{"formula": "TaV5C4", "case": "(100) thin film, approximately 12 Å thick, indexed in the ordered unit cell, with Nb on the outermost V sites", "xc": "PBEsol", "work function [eV]": 4.22}
{"formula": "Heusler HfNi2Al(110) surface", "sg": "Fm-3m", "case": "10.6-Å-thick slab", "xc": "TM", "work function [eV]": 4.19}
{"formula": "wurtzite MnTe(11-20) surface", "case": "6.6-Å-thick slab", "xc": "LDA", "remark": "not the ground state", "work function [eV]": 4.88, "experiment": "MnTe (P63mc): work function = 4.2 eV (film, UPS)"}
{"formula": "tetragonal Sc2O(100) surface", "sg": "I41/amd", "case": "10.9-Å-thick slab", "xc": "vdW-DF-cx", "work function [eV]": 1.75}
{"formula": "MgLa2Pt2Al3", "sg": "Cm", "case": "(010) surface, 10.8 Å film", "xc": "HSE06", "work function [eV]": 3.78}
{"formula": "tetragonal ZrRh5Al4(101) surface", "sg": "P4/mmm", "case": "8.7-Å-thick slab", "xc": "LDA", "work function [eV]": 4.20}
{"formula": "cubic ScCoCuIn(110) surface", "sg": "F-43m", "case": "4.4-Å-thick slab", "xc": "r2SCAN", "work function [eV]": 3.52}
{"formula": "Ba3Pd2Cu2", "sg": "C2/m", "case": "(010) surface, 4.4 Å film", "xc": "PBEsol", "work function [eV]": 2.16}
{"formula": "tetragonal BaSr2Zn(110) surface", "sg": "P4/mmm", "case": "8.4-Å-thick slab", "xc": "r2SCAN+SOC", "work function [eV]": 2.47}
{"formula": "PdAu4Ag3", "case": "(100) film, about 10 Å thick ({110} on the underlying tetragonal axes), with Cu for the outermost Ag", "xc": "optPBE-vdW", "work function [eV]": 5.13}
{"formula": "tetragonal Pd5Ag(110) surface", "sg": "P4/mmm", "case": "11.7-Å-thick slab", "xc": "MS1", "work function [eV]": 4.87}
{"formula": "hexagonal HfNi6Si6(10-11) surface", "sg": "P6/mmm", "case": "3.7-Å-thick slab", "xc": "PBEsol", "work function [eV]": 4.96}
{"formula": "Ru4Rh3", "sg": "P63/m", "case": "(0001) surface, 6.4 Å film", "xc": "PBEsol", "work function [eV]": 5.26}
{"formula": "tetragonal HfGe2BiO8(100) surface", "sg": "I-4m2", "case": "6.8-Å-thick slab", "xc": "mBEEF", "remark": "doubtful", "work function [eV]": 7.16}
{"formula": "Ta4SnC2P", "case": "(11-20) film, about 8 Å thick (on the ordered crystal's own axes)", "xc": "PBEsol", "work function [eV]": 4.22}
{"formula": "hexagonal Sc6RuP2(10-10) surface", "sg": "P-62m", "case": "18.5-Å-thick slab", "xc": "HSEsol+SOC", "work function [eV]": 2.76}
{"formula": "monoclinic Zr2VS4Te2", "sg": "Cm", "case": "isolated sheet, 1-layer-thick film", "xc": "GAM", "work function [eV]": 5.32}
{"formula": "orthorhombic VPd(110) surface", "sg": "Pnma", "case": "3.9-Å-thick slab", "xc": "HSE06", "work function [eV]": 4.29}
{"formula": "tetragonal HfAg3(100) surface", "sg": "P4/nmm", "case": "6.4-Å-thick slab", "xc": "SG4", "work function [eV]": 3.66}
{"formula": "monoclinic SrLaGa2(010) surface", "sg": "P21/m", "case": "10.8-Å-thick slab", "xc": "r2SCAN+SOC", "work function [eV]": 2.95}
{"formula": "orthorhombic Nb2Pt3(001) surface", "sg": "Immm", "case": "14.2-Å-thick slab", "xc": "HSE06", "work function [eV]": 5.35}
{"formula": "rhombohedral Sc2SbS(11-20) surface", "sg": "R3m", "case": "9.3-Å-thick slab", "xc": "mBEEF", "work function [eV]": 3.99}
{"formula": "Y4RhNi", "sg": "C2/c", "case": "(110) surface, 12.4 Å film", "xc": "HSE06", "work function [eV]": 3.24}
{"formula": "hexagonal TiS(11-20) surface", "sg": "P63/mmc", "case": "14.4-Å-thick slab", "xc": "PBEsol", "work function [eV]": 3.74}
{"formula": "LaAuIn", "sg": "Pnma", "case": "(001) surface, 12.3 Å film", "xc": "PBEsol", "work function [eV]": 3.09}
{"formula": "monoclinic Hf2NiSi2(010) surface", "sg": "C2/m", "case": "7.7-Å-thick slab", "xc": "vdW-DF3-opt2", "work function [eV]": 4.52}
{"formula": "tetragonal SrCa2Ga2(100) surface", "sg": "I4/mmm", "case": "9.7-Å-thick slab", "xc": "r2SCAN+SOC", "work function [eV]": 2.62}
{"formula": "monoclinic CoPd2(001) surface", "sg": "C2/m", "case": "5.9-Å-thick slab", "xc": "PBEsol", "work function [eV]": 4.84}
{"formula": "monoclinic TaPtS2Se2", "sg": "Cm", "case": "isolated sheet, 3L", "xc": "r2SCAN+D3(BJ)", "remark": "doubtful", "work function [eV]": 4.81}
{"formula": "orthorhombic Sc2HfPd3Ge3(010) surface", "sg": "Amm2", "case": "17.4-Å-thick slab", "xc": "PBEsol", "work function [eV]": 3.58}
{"formula": "orthorhombic Cu2GeSe3", "sg": "Imm2", "case": "(010) surface, 11.7 Å film", "xc": "r2SCAN", "work function [eV]": 4.78}
{"formula": "tetragonal Pd2AgGa(110) surface", "sg": "P4/mmm", "case": "4.1-Å-thick slab", "xc": "PBEsol", "work function [eV]": 4.50}